HfZrTi2O8 (space group Pm) was studied in MACE-MPA-0 (machine-learned potential), where its volume equals 19.4 Å³ per atom.

Within DFT-PBE, AuPdSn2 (space group P-31m) (on the lattice of AuCuSn2) is found to have a calculated band gap of 0.00 eV.

Nb3ZrO8 (space group I-42m) (-0.75% biaxial strain in the (110) plane) was studied in DFT-PBEsol, where its lattice constant a equals 5.020 Å, its lattice constant c equals 10.04 Å, its density equals 6.537 g/cm³, its mean distance to the nearest neighbour equals 2.013 Å, its shortest distance from Nb to its first shell of neighbours equals 1.941 Å and its longest distance from Nb to its first shell of neighbours equals 2.067 Å.

TiTaNb2Ru4 (space group Amm2) was studied in DFT-PBEsol, where its volume equals 15.1 Å³ per atom.

CaIn2Se4 (space group I-42m) was studied in LAK, where its mean electron mass equals 0.21 electron masses.

2H-SiC (space group P6_3mc) (+1.5% biaxial strain in the (0001) plane) was studied in PBE0, where its calculated band gap equals 4.06 eV. In the lab, unstrained SiC (2H, P63mc) shows a band gap of 3.3 eV (indirect).

SnGe7 (space group Pmm2) was studied in GFN1-xTB (tight binding), where its volume equals 25.2 Å³ per atom.

Within optB86b-vdW, PdNi3Si2 (space group P-3m1) (at 6 GPa) is found to have a density of states within about 0.2 eV of the Fermi level of 0.531 states/eV per atom.

Within DFT (LDA), NaBaTiBiO6 (space group F-43m) is found to have a calculated smallest direct gap of 1.024 eV.

anti-Ruddlesden-Popper Sr4P2O (+4.5% biaxial strain in the (001) plane) was studied in PBE+D3, where its mean electron mass equals 0.28 electron masses.

Within SevenNet-0 (machine-learned potential), a nanosheet of Sb2SeTe2 (+1.5% uniaxial strain along a shortest lattice vector, other dimensions held) is found to have an energy relative to the unstrained cell of 0.717 meV/atom and a uniaxial stress, positive in tension of 0.496 N/m.

Hf2TiVO8 (space group Cm) (-1.5% uniaxial strain along [001]) was studied in DFT-PBEsol (remark: doubtful), where its hole mass (harmonic mean over directions) equals 5.869 m_e.

LaNdO3 (space group P3m1) (-1% biaxial strain in the (0001) plane) was studied in DFT-PBE, where its largest spin moment on one atom equals 2.797 μB, its energy relative to the unstrained cell equals 2.527 meV/atom and its mean in-plane stress, positive in tension equals -2.374 GPa.

Within MACE-MPA-0 (machine-learned potential), ZrTiO4 (space group Pmc2_1) (remark: doubtful: it relaxed to a cell whose proportions differ from the given one's by over 8%) is found to have a volume of 11.9 Å³ per atom.

Within DFT-PBEsol, ZrO2 (space group P42/nmc) (at 3 GPa) is found to have a lattice constant a of 3.572 Å, a lattice constant c of 5.138 Å, a density of 6.241 g/cm³, a mean distance to the nearest neighbour of 2.076 Å, a shortest distance from O to its first shell of neighbours of 2.076 Å and a longest distance from O to its first shell of neighbours of 2.076 Å. Experimentally, ZrO2 (tetragonal, P42/nmc) at ambient pressure has a = 5.11 Å (face-centred fluorite-type cell) and a density of 6.0939 g/cm³.

Within PET-OMAD-S (machine-learned potential), LiCuB2C2 (space group Imm2) is found to have a lowest optical phonon at the zone centre (negative if imaginary) of 75.53 cm⁻¹.

Within WC, HfZrN2 (space group C2/m) (C2/m order with 50% unlike pairs) is found to have a density of states within about 0.4 eV of the Fermi level of 0.319 states/eV per atom.

Within PET-MAD-S 1.6+D3(BJ) (machine-learned potential), sinoite (Si2N2O) (-2% uniaxial strain along [100]) (remark: without LO-TO splitting) is found to have a top optical phonon of 1089 cm⁻¹.

HfZr3N4 (space group Cmmm) (+3.38% shear strain between [100] and [001]) was studied in DFT-PBEsol, where its density of states within about 0.2 eV of the Fermi level equals 0.330 states/eV per atom, its energy relative to the unstrained cell equals 10.24 meV/atom and its shear stress equals 8.307 GPa.

TiFeO3 (space group Cmcm) was studied in revTPSS, where its density of states within about 0.2 eV of the Fermi level equals 0.290 states/eV per atom, its spin polarisation near the Fermi level equals -99.39 % and its largest spin moment on one atom equals 3.629 μB. Experimentally, TiFeO3 (R-3) has an ordered moment of 4 μB (for Fe, approximate, neutron diffraction).

GaBSb2 (space group P-4m2) was studied in DFT-PBE, where its volume equals 23.8 Å³ per atom.

Within PBE+D3(BJ), Ga4TeSeS2 (space group P3m1) is found to have a calculated smallest direct gap of 0.415 eV.

Hf3Zr5N8 (space group P-6m2) (+1.5% uniaxial strain along [0001]) was studied in DFT-r2SCAN, where its density of states within about 0.4 eV of the Fermi level equals 0.263 states/eV per atom, its energy relative to the unstrained cell equals 4.042 meV/atom and its uniaxial stress, positive in tension equals 7.410 GPa.

PbSiP2 (space group R3m) (+1.6% biaxial strain in the (0001) plane, other dimensions held) was studied in optB88-vdW, where its energy relative to the unstrained cell equals 4.935 meV/atom and its mean in-plane stress, positive in tension equals 1.740 GPa.

Within DFT-PBE, TaIrCo2 (space group P4/mmm) (+2.25% shear strain between [110] and [001]) is found to have a mean distance to the nearest neighbour of 2.622 Å, a shortest distance from Ta to its first shell of neighbours of 2.622 Å and a longest distance from Ta to its first shell of neighbours of 2.664 Å.

Within DFT-PBEsol, Re3Ru5 (space group Pmm2) is found to have a lattice constant a of 2.717 Å, a lattice constant b of 4.307 Å, a lattice constant c of 9.422 Å, a density of 16.02 g/cm³ and a mean distance to the nearest neighbour of 2.659 Å.

Bi2Te3 (space group R-3m) (-1.6% biaxial strain in the (0001) plane) was studied in r2SCAN+D3(BJ)-ATM+SOC, where its volume equals 34.5 Å³ per atom. When unstrained Bi2Te3 (R-3m) is measured, the volume is 33.95 Å³/atom (diffraction).

MgZn5O6 (space group P31m) (-1.5% biaxial strain in the (0001) plane) was studied in GLLB-SC, where its calculated band gap equals 2.88 eV.

Within PBE0@PBE, MgZnSi2N4 (space group P2_1) (+1.6% uniaxial strain along [100]) is found to have a calculated band gap of 5.79 eV.

Cu2O (space group R-3m) (-1.2% uniaxial strain along [1-100]) was studied in DFT-PBEsol, where its volume equals 20.2 Å³ per atom. Experiment gives unstrained Cu2O (Pn-3m) a volume of 12.96 Å³/atom (diffraction).

CSi3O8 (space group Cmmm) was studied in SevenNet-0+D3(BJ) (machine-learned potential), where its volume equals 7.6 Å³ per atom.

Fe7Ge4 (space group P-6m2) (+0.5% biaxial strain in the (11-20) plane) was studied in DFT-PBE, where its lattice constant a equals 4.075 Å, its lattice constant c equals 9.995 Å, its density equals 7.911 g/cm³, its mean distance to the nearest neighbour equals 2.396 Å, its shortest distance from Ge to its first shell of neighbours equals 2.344 Å and its longest distance from Ge to its first shell of neighbours equals 2.697 Å.